{"formula": "Mg3ZnIn2", "sg": "P4/mmm", "xc": "r2SCAN", "length of lattice vector a [angstrom]": 3.148, "unit-cell parameter c [angstrom]": 12.67, "density [g/cm^3]": 4.868, "nearest-neighbor distance averaged over all atoms [angstrom]": 2.997, "shortest interatomic distance [angstrom]": 2.847}
{"formula": "tetragonal La5Zn2Sn", "sg": "I4/mcm", "case": "Cu on the Zn site, substitution level 1/8", "xc": "r2SCAN", "length of lattice vector a [angstrom]": 8.597, "unit-cell parameter c [angstrom]": 13.27, "mean distance between the dopant and its 9 nearest neighbours [angstrom]": 3.189, "ΔV/V (per-atom volumes) [%]": -0.499}
{"formula": "rhombohedral RuCo3Ge3Si", "sg": "R3", "xc": "r2SCAN", "length of lattice vector a [angstrom]": 6.617, "unit-cell parameter c [angstrom]": 7.981}
{"formula": "cubic TiCoPdGa", "sg": "F-43m", "case": "Ir on the Co site, substitution level 1/8", "xc": "r2SCAN", "length of lattice vector a [angstrom]": 6.070, "mean distance between the dopant and its 8 nearest neighbours [angstrom]": 2.659, "ΔV/V (per-atom volumes) [%]": 0.856}
{"formula": "trigonal Sb3Te2S", "sg": "P-3m1", "xc": "r2SCAN+D3(BJ)", "length of lattice vector a [angstrom]": 4.175, "unit-cell parameter c [angstrom]": 23.98}
{"formula": "hexagonal Pt2Si3", "sg": "P63/mmc", "case": "Pb on the Pt site, substitution level 1/12", "xc": "r2SCAN", "length of lattice vector a [angstrom]": 3.983, "unit-cell parameter c [angstrom]": 12.06, "mean distance between the dopant and its 8 nearest neighbours [angstrom]": 2.858, "ΔV/V (per-atom volumes) [%]": 4.188}
{"formula": "tetragonal SrHfIr2Al", "sg": "I-4m2", "case": "Ta on the Hf site, substitution level 1/5", "xc": "r2SCAN", "length of lattice vector a [angstrom]": 4.261, "unit-cell parameter c [angstrom]": 11.36, "mean distance between the dopant and its 4 nearest neighbours [angstrom]": 2.553, "ΔV/V (per-atom volumes) [%]": -0.675}
{"formula": "cubic Rh7Ga", "sg": "Fm-3m", "case": "Zn on the Ga site, substitution level 1/4", "xc": "r2SCAN", "length of lattice vector a [angstrom]": 7.595, "mean distance between the dopant and its 12 nearest neighbours [angstrom]": 2.689, "ΔV/V (per-atom volumes) [%]": -0.104}
{"formula": "trigonal Cs2PdNiH6", "sg": "P-3m1", "xc": "r2SCAN", "length of lattice vector a [angstrom]": 6.221, "unit-cell parameter c [angstrom]": 5.000, "density [g/cm^3]": 4.330, "nearest-neighbor distance averaged over all atoms [angstrom]": 1.938, "average bond length from Pd to its 6 closest atoms [angstrom]": 1.895}
{"formula": "Cd3HgZn2S6", "sg": "P3m1", "case": "N substituting for S (site 5 of 6), 1 in 18", "xc": "r2SCAN", "length of lattice vector a [angstrom]": 3.971, "unit-cell parameter c [angstrom]": 20.05, "mean distance between the dopant and its 4 nearest neighbours [angstrom]": 2.047, "ΔV/V (per-atom volumes) [%]": -2.698}
{"formula": "tetragonal LaRu2Zn2C", "sg": "P4/mmm", "case": "N on the C site, substitution level 1/4", "xc": "r2SCAN", "length of lattice vector a [angstrom]": 4.116, "unit-cell parameter c [angstrom]": 5.595, "mean distance between the dopant and its 4 nearest neighbours [angstrom]": 2.104, "ΔV/V (per-atom volumes) [%]": -0.284}
{"formula": "L12 PtNi3", "sg": "Pm-3m", "case": "vanadium on the Ni site, substitution level 1/24", "xc": "r2SCAN", "remark": "doubtful", "length of lattice vector a [angstrom]": 3.629, "mean distance between the dopant and its 12 nearest neighbours [angstrom]": 2.566, "ΔV/V (per-atom volumes) [%]": 0.391}
{"formula": "orthorhombic KNbO3", "sg": "Amm2", "case": "Bi on the Nb site, substitution level 1/6", "xc": "r2SCAN", "length of lattice vector a [angstrom]": 4.068, "cell length b [angstrom]": 5.693, "unit-cell parameter c [angstrom]": 5.696, "mean distance between the dopant and its 6 nearest neighbours [angstrom]": 2.091, "ΔV/V (per-atom volumes) [%]": 1.359}
{"formula": "TiNbGe", "sg": "P4/nmm", "case": "Mn substituting for Ti, 1 in 8", "xc": "r2SCAN", "length of lattice vector a [angstrom]": 3.641, "unit-cell parameter c [angstrom]": 7.282, "mean distance between the dopant and its 8 nearest neighbours [angstrom]": 2.556, "ΔV/V (per-atom volumes) [%]": -1.533}
{"formula": "Li2O", "sg": "Fm-3m", "case": "Cr substituting for Li, 1 in 32", "xc": "PBEsol", "length of lattice vector a [angstrom]": 4.624, "mean distance between the dopant and its 4 nearest neighbours [angstrom]": 2.114, "ΔV/V (per-atom volumes) [%]": 2.513}
{"formula": "monoclinic Ba3PtPd4Au4", "sg": "P2", "xc": "r2SCAN", "remark": "doubtful: the k-mesh, or the interpolation on it, may be too coarse", "length of lattice vector a [angstrom]": 9.791, "unit-cell parameter c [angstrom]": 9.870}
{"formula": "Bi3InSb2Te9", "case": "atomically thin sheet", "xc": "PBEsol", "length of lattice vector a [angstrom]": 4.300, "cell length b [angstrom]": 11.32, "thickness d from the bottommost to the topmost atom [angstrom]": 7.468}
{"formula": "La5Ir2Sb", "sg": "Fmmm", "case": "Pb substituting for Sb, 1 in 4", "xc": "PBEsol", "length of lattice vector a [angstrom]": 11.37, "cell length b [angstrom]": 11.38, "unit-cell parameter c [angstrom]": 13.76, "mean distance between the dopant and its 10 nearest neighbours [angstrom]": 3.431, "ΔV/V (per-atom volumes) [%]": 0.536}
{"formula": "MoAl5", "sg": "R-3c", "case": "Hg substituting for Al (next to 9 Al and 3 Mo), 1 in 40", "xc": "r2SCAN", "length of lattice vector a [angstrom]": 4.932, "unit-cell parameter c [angstrom]": 26.16, "mean distance between the dopant and its 12 nearest neighbours [angstrom]": 2.839, "ΔV/V (per-atom volumes) [%]": 0.981}
{"formula": "ZrPtGa", "sg": "P63/mmc", "xc": "r2SCAN", "length of lattice vector a [angstrom]": 4.468, "unit-cell parameter c [angstrom]": 5.939}
{"formula": "FeTeO3F", "sg": "P21/c", "experiment": "a = 5.067, b = 5.055 Å (single crystal, single-crystal X-ray diffraction, on the paper's own axes)", "xc": "HSE06", "remark": "not the ground state", "length of lattice vector a [angstrom]": 5.148, "cell length b [angstrom]": 5.106, "unit-cell parameter c [angstrom]": 12.80, "density [g/cm^3]": 5.134, "nearest-neighbor distance averaged over all atoms [angstrom]": 1.910, "angle β between the conventional lattice vectors a and c [degrees]": 105.6}
{"formula": "monoclinic Ag2HgSiSSe3", "sg": "Cm", "case": "Te on the S site, substitution level 1/4", "xc": "r2SCAN", "remark": "doubtful", "length of lattice vector a [angstrom]": 8.255}
{"formula": "triclinic In7PAsSb5", "sg": "P1", "case": "Se on the Sb site (site 4 of 5), substitution level 1/10", "xc": "r2SCAN", "length of lattice vector a [angstrom]": 4.538, "cell length b [angstrom]": 7.833, "unit-cell parameter c [angstrom]": 13.51, "mean distance between the dopant and its 4 nearest neighbours [angstrom]": 2.794, "ΔV/V (per-atom volumes) [%]": -0.227}
{"formula": "rhombohedral Co4Pd2Ni", "sg": "R3m", "case": "Ir on the Co site (next to 9 Co and 3 Ni), doped with 6.25% iridium", "xc": "PBEsol", "length of lattice vector a [angstrom]": 2.577, "unit-cell parameter c [angstrom]": 43.60, "mean distance between the dopant and its 12 nearest neighbours [angstrom]": 2.549, "ΔV/V (per-atom volumes) [%]": 1.095}